Formula & Symmetry & Theory & Result & measured \\
\hline
CuAlO2 & I-4m2, no. 119 & DFT-r2SCAN & atomic volume 12 Å³/atom & CuAlO2 (R-3m): volume = 10.04 Å³/atom (diffraction) \\
Sr2CuZn & P63/mmc & r²SCAN+rVV10 & rigidity modulus 9 GPa; Young modulus 25 GPa & - \\